C5H9N2O8Tb (C2221): theory against experiment

Volume: calculated: r2SCAN+rVV10 10.27 Å³/atom | experiment: 10.54 Å³/atom (296 K, diffraction)